Computed values

At the optPBE-vdW level, Pd2ZrPb3 (Fmm2, no. 42) shows a DOS near E_F (about ±0.2 eV) of 0.653 states/eV per atom.
At the DFT-PBEsol level, Tl2SnCl6 (Fm-3m) shows an atomic volume of 26.7 Å3/atom. In experiments on it, the volume is 27.53 Å³/atom (diffraction).
At the DFT-r2SCAN level, Sc3Te2S2 (C2/m, no. 12) shows an a of 12.69 Å, a b-axis length of 3.812 Å, a c lattice constant of 6.987 Å, a crystallographic density D_x of 4.508 g/cc, an average nearest-neighbor distance ⟨d_NN⟩ of 2.702 Å and an interaxial angle β in the conventional cell of 98.28 deg.
According to GW (G0W0@r2SCAN), CCl3F3Ge (C2/m, no. 12) (ε = +3% along [100], all other strain components zero) (remark: doubtful: the step to a band edge, which was taken from another method's bands, may not hold here) has a computed E_g (direct) of 8.852 eV.
At the DFT (LDA) level, zinc-blende ZnPo shows a Hill-averaged shear modulus G_H of 15.21 GPa, a Young's modulus (Voigt–Reuss–Hill average) of 40.78 GPa, a C11 of 54.61 GPa, a C12 of 36.76 GPa, a C44 of 21.73 GPa and a polycrystalline Poisson's ratio ν (Hill average) of 0.341.
At the r2SCAN+D3(BJ) level, V2Pt3S4Se6 (P3m1, no. 156) (biaxial ε_∥ = -1.5%, (0001) plane) shows a lattice strain perpendicular to the (0001) planes of 2.798 %.
According to TM, Ag10AlCd (C2/m, no. 12) ((010) biaxial strain, ε_∥ = -2.25%, ε_⊥ = 0) has a DOS near E_F (about ±0.4 eV) of 0.276 states/eV per atom.
At the PBEsol+DMFT level, 2H-molybdenum ditelluride (biaxial ε_∥ = -0.75%, (11-20) plane) shows a largest lasting magnetic moment of any d shell in the paramagnetic regime of 0.000 Bohr magnetons and an instantaneous d-shell moment (maximum over sites) of 1.783 Bohr magnetons.
At the vdW-DF-C09 level, NbMoTe4 (Amm2, no. 38) (+0.8% uniaxial deformation along [100]) shows a DOS near E_F (about ±0.2 eV) of 0.592 states/eV per atom.
At the DFT (LDA) level, PdGa4 (Ccce) (remark: doubtful: it includes the strain energy of another functional's geometry) shows an E_f of -0.22 eV/atom.
At the DFT-HSE06 level, SrCdCr2O8 (I-4m2, no. 119) shows a computed bandgap energy of 3.85 eV.
According to r2SCAN+D3(BJ)-ATM, Lu2SnSe (R-3m, no. 166) has an atomic volume of 25.2 Å3/atom.
At the DFT-PBEsol level, EuCo4Sb3 (P4/mmm, no. 123) shows a DOS near E_F (about ±0.2 eV) of 0.949 states/eV per atom, a spin polarization near the Fermi level of 31.33 % and a largest atomic spin magnetic moment of 6.801 Bohr magnetons.
According to SG4, Ac2NOCl (P3m1, no. 156) has a lowest zone-center optical phonon frequency (negative if imaginary) of 83.13 cm^-1.
According to DFT-r2SCAN, FeCoPt4 (P21/m) has a crystallographic density D_x of 17.30 g/cc, an average nearest-neighbor distance ⟨d_NN⟩ of 2.654 Å, an a of 4.727 Å, a b-axis length of 5.445 Å, a c lattice constant of 6.675 Å and an interaxial angle β in the conventional cell of 90.88 deg.
At the DFT-HSE06 level, Co3NiAl2 (Cm) (+0.8% biaxial strain in the (100) plane) shows a magnetic moment of 0.97 Bohr magnetons per atom.